Computed values

MACE-MPA-0 (machine-learned potential) predicts that Li₂CuAsS₄ (No. 121) has an E_f of -0.6 eV per atom.

GGA-PBEsol gives YCo₅ (No. 191) (uniaxially strained by +1.5% along [112̄0]) a lattice constant a of 4.834 Å, a c lattice constant of 3.884 Å, a theoretical density of 8.021 g/cm3, a nearest-neighbor distance averaged over all atoms of 2.456 Å, a minimum first-shell coordination distance d_min of Co of 2.376 Å and a largest Co–ligand distance in the first coordination shell of 2.455 Å. Measurements on unstrained YCo5 (CaCu5 type, P6/mmm) find a = 4.935, c = 3.955 Å. Measurements on unstrained YCo5 (P6/mmm) find a density of 7.6 g/cm³ (X-ray density).

r²SCAN predicts that CaGeBr6 (Fm-3m) has an E_f of -1.1 eV per atom.

r²SCAN gives a sheet of WS2 (-1% biaxial strain in its plane) a nearest-neighbor distance averaged over all atoms of 2.403 Å, a vertical distance between the top and bottom atoms of 3.141 Å, a minimum first-shell coordination distance d_min of S of 2.403 Å and a largest S–ligand distance in the first coordination shell of 2.403 Å.

WC predicts that MnNiZn₆ (No. 225) (remark: not the ground state) has a magnetization M of 0.3 μB per atom.

PBEsol+DMFT predicts that CoPdB₂ (No. 14) (uniaxially strained by -2% along [010]) has a highest long-lived on-site d-electron moment in the paramagnetic (PM) phase of 0.162 μB, a largest instantaneous d-electron local moment of 1.430 μB and a mass enhancement factor of 1.273.

GGA-PBEsol predicts that VNi2Zn3 (P4/mmm) (on the lattice of NbNi2Zn3) has a near-Fermi-level density of states (DOS, window half-width ≈ 0.2 eV) of 0.587 states/eV per atom.

GGA-PBEsol predicts that epsilon-Cu3Sn (Pmmn) (-1.2% uniaxial strain along [010]) has an atomic volume of 14 Å³ per atom. Experimentally, unstrained Cu3Sn (Pmmn) has a volume of 14.05 Å³/atom (diffraction).

r²SCAN predicts that Pd₇Al (No. 139) (biaxially strained by -1.6% in the (001) plane) has a lattice constant a of 3.826 Å, a c lattice constant of 15.95 Å, a theoretical density of 10.98 g/cm3, a nearest-neighbor distance averaged over all atoms of 2.705 Å, a minimum first-shell coordination distance d_min of Pd of 2.705 Å and a largest Pd–ligand distance in the first coordination shell of 2.819 Å.

EAM (force field) predicts that Pt₃PdNi₄ (No. 25) has a bulk modulus B of 207 GPa.

r²SCAN gives Pt₄Cu₂InGa (No. 139) a R(589 nm) of 57.17 %, an optical constant n at 589 nm of 2.870, an extinction coefficient k at 589 nm of 3.439 and an extinction coefficient k at 193 nm of 1.888.

GGA-PBEsol predicts that InGaAl₂Sb₄ (No. 16) has a near-Fermi-level density of states (DOS, window half-width ≈ 0.2 eV) of 0.383 states/eV per atom.

GGA-PBEsol gives K3CeAs2S8 (P21/c) (on the lattice of K3CeP2S8) a theoretical Eg of 0.0 eV.

GGA-PBEsol gives SrPd₅Ge₂ (No. 71) (biaxially strained by +2.4% in the (001) plane) a near-Fermi-level density of states (DOS, window half-width ≈ 0.2 eV) of 0.421 states/eV per atom, a strain energy of 11.03 meV atom⁻¹ and a mean in-plane normal stress in the tension-positive convention of 4.246 GPa.

PET-OMat-S (machine-learned potential) predicts that Hf₃FeIr₂ (No. 123) has an atomic volume of 17 Å³ per atom.

LDA gives Al₃N₂Sb (No. 71) (remark: doubtful: it relaxed to a cell whose proportions differ from the given one's by over 8%) an atomic volume of 14 Å³ per atom.

r²SCAN gives In₂AlP₃ (No. 12) (biaxially strained by +1.5% in the (001) plane) a largest P–ligand distance in the first coordination shell of 2.811 Å and an out-of-plane strain normal to (001) of -1.687 %.

MACE-MPA-0 (machine-learned potential) gives GdYO₄ (No. 8) an atomic volume of 14 Å³ per atom.

HSE predicts that DyHO₂ (No. 11) has a largest single-site spin moment (m_max) of 4.932 μB. Measurements on it find an ordered moment of 9.4 μB (monoclinic, for Dy, 4.2 K).

r²SCAN gives Ti₅Ge (No. 189) an E_f of -0.2 eV per atom.

GGA-PBEsol gives PtCo2Ni9 (P4/mmm) (at 4 GPa) a magnetization M of 0.8 μB per atom.

GGA-PBEsol predicts that Bi₂Si₃O₉ (No. 176) (uniaxially strained by +1.2% along [11̄00]) has a theoretical Eg of 3.5 eV.

r²SCAN gives FeCo₄Ni₈ (No. 12) (external pressure of 8 GPa) a near-Fermi-level density of states (DOS, window half-width ≈ 0.4 eV) of 0.860 states/eV per atom, a spin polarization around the Fermi energy of -67.71 % and a largest single-site spin moment (m_max) of 2.974 μB.

HSE predicts that CaIrO3-type Ga2O3 (Cmcm) has a theoretical Eg of 3.3 eV. Experiment gives Ga2O3 (β, C2/m) a band gap of 4.8 eV (298 K).

BLYP gives TaMoB (No. 63) (remark: doubtful: it includes the strain energy of another functional's geometry) an E_f of -0.4 eV per atom.

rev-vdW-DF2 predicts that Sb4S2Se3Te (Pm) (remark: doubtful: the gap is so narrow that the bands may be inverted) has an electron effective mass of 0.19 m0.

r²SCAN gives ferroelectric LiTaO₃ (No. 161) ([0001]–[112̄0] shear strain: +1.12%) a strain energy of 0.344 meV atom⁻¹ and a σ_shear of 1.122 GPa.

LDA predicts that AgGaSe2 (Ibam) (remark: doubtful: it includes the strain energy of another functional's geometry) has an E_f of -0.3 eV per atom. Experimentally, AgGaSe2 (I-42d) has a formation enthalpy of -239.4 kJ/mol, or -0.6203 eV/atom (298 K, EMF).

N12 gives Hf₂Zr₂Al₃ (No. 191) a near-Fermi-level density of states (DOS, window half-width ≈ 0.2 eV) of 0.504 states/eV per atom.

vdW-DF2 predicts that Pb3Sn2Se5 (I4/mmm) (+0.5% biaxial strain in the (001) plane) has a theoretical minimum direct band gap of 0.337 eV.

r²SCAN predicts that TaNbMo₈ (No. 83) has a near-Fermi-level density of states (DOS, window half-width ≈ 0.2 eV) of 0.465 states/eV per atom.

rVV10 predicts that C₆H₉InF₃NO (No. 14) has an E_f of -0.7 eV per atom.